compound, space group, case, expt., method, remark, result
ordered Hf0.5Zr0.5Si, Cmmm, fixed HfTiSi2 cell, -, DFT (r2SCAN), -, calculated band-gap energy 0.00 eV
Ti3SiO4, Imm2, -, -, GFN1-xTB (tight binding), -, volume per atom 9.3 Å³/atom
ordered Al0.6In0.4N, R-3m, fixed Sc3In2N5 cell, -, DFT (PBE), -, elastic modulus C11 101.1 GPa; elastic modulus C12 160.2 GPa; elastic modulus C13 -1.85 GPa; elastic modulus C33 297.6 GPa; elastic modulus C44 44.49 GPa
Cd3Hg3STe5, Pmmm, at a pressure of 6 GPa, -, DFT (PBE), -, calculated band-gap energy 0.00 eV
cubic GaN, -, -1.2% biaxial strain parallel to (001), "unstrained GaN (zincblende, F-43m): band gap 3.3 eV (0 K, direct)", HSE06@PBE, -, calculated band-gap energy 3.07 eV
zinc blende CdTe, F-43m, -2.4% biaxial strain parallel to (001), "unstrained CdTe (zinc blende, F-43m): band gap 1.47 eV (298 K)", GW (G0W0@LDA), -, calculated band-gap energy 1.14 eV
Fe3Ta4O13, Cm, -, -, PBE+U, -, total magnetic moment per atom 0.20 μ_B/atom
magnesium zinc gallium oxide (MgZnGa4O8), F-43m, -2.4% biaxial strain parallel to (110), -, GFN1-xTB (tight binding), -, ΔE vs. the undeformed cell 7.237 meV atom⁻¹; mean in-plane stress σ∥ (positive = tensile) -4.363 GPa
ZnFeAsCl, Cm, +2.4% biaxial strain parallel to (001), -, PBE+D3(BJ), -, longest Cl–neighbour distance in the first coordination sphere 2.756 Å; strain perpendicular to the (001) plane -3.860 %
3R graphite (C), -, "initial structure: R-3m, variant 1", "C (diamond, Fd-3m): shear modulus 535.7 GPa (isotropic polycrystal average), Young's modulus 1200 GPa (298 K), Poisson's ratio 0.07 (298 K)", optB88-vdW, -, GH 119.9 GPa; Young's modulus E in the Hill approximation 290.6 GPa; energy relative to the P63/mmc phase -0.27 meV atom⁻¹; polycrystalline Poisson's ratio ν (Hill average) 0.211
Ga2AsBi, P-4m2, "under biaxial strain of -2.25% in the (110) plane, other dimensions fixed", -, hybrid DFT (HSE06), -, calculated band-gap energy 0.18 eV
yttrium titanium germanide (YTiGe), P4/nmm, -, "a = 4.049, c = 7.63 Å (diffraction)", DFT (PBEsol), -, a-axis lattice constant 4.011 Å; cell length c 7.585 Å; density 5.700 g/cm3; mean nearest-neighbour (NN) spacing 2.795 Å
In2GaAlAs4, Pmm2, +2.4% shear strain between [100] and [001], -, DFT (PBE), -, ΔE vs. the undeformed cell 1.880 meV atom⁻¹; σ_shear 0.951 GPa
titanium oxide (TiO2), P42/nmc, at a pressure of 16 GPa, "TiO2 (anatase, I41/amd) at ambient pressure: band gap 3.2 eV", LAK, -, calculated band-gap energy 3.01 eV
indium aluminum nitride (InAl5N6), Cm, -1.2% biaxial strain parallel to (100), -, CHGNet 0.3.0 (machine-learned potential), -, ΔE vs. the undeformed cell 2.442 meV atom⁻¹; mean in-plane stress σ∥ (positive = tensile) -2.898 GPa
Na2SnPbI6, P4/m, -, -, DFT (PBE), -, volume per atom 45.9 Å³/atom
SbGaN2, P3m1, -, -, DFT (PBEsol), -, volume per atom 15.8 Å³/atom
As2S3, C2/m, -, As2S3 (P21/c): volume 23.14 Å³/atom (diffraction), r²SCAN+D4, -, volume per atom 22.0 Å³/atom
hafnium vanadium oxide (HfVO4), I-4m2, initial space group Imm2, -, DFT (PBEsol), -, "near-Fermi-level density of states (DOS, window half-width ≈ 0.2 eV) 0.552 states/eV per atom; spin polarization around the Fermi energy 94.27 %; largest local magnetic moment (spin contribution) 0.995 Bohr magnetons; energy relative to the I-4m2 phase 0.16 meV atom⁻¹"
Ga2In2SSe3, P3m1, -, -, MACE-MPA-0+D3(BJ) (machine-learned potential), -, lowest q = 0 optical phonon frequency ν_opt (minus sign if imaginary) 19.35 cm-1
anatase-type ZrO2, I41/amd, -, ZrO2 (P21/c): volume 11.88 Å³/atom (diffraction), rigid-ion Morse (force field), -, volume per atom 14.2 Å³/atom
Na2Li2OTe, R-3m, -, -, DFT (PBEsol), -, calculated smallest valence-to-conduction band gap at the same k-point 0.610 eV
AgNO3, R-3c, fixed NaNO3 cell, -, DFT (PBE), -, orientationally averaged effective hole mass (harmonic average) 2.296 m_e
magnesium cadmium zinc telluride (Mg2CdZnTe4), Cm, -, -, DFT (PBEsol), doubtful: it includes the strain energy of another functional's geometry, total energy minus that of the Pm configuration in which 46% of pairs are unlike -0.350 meV atom⁻¹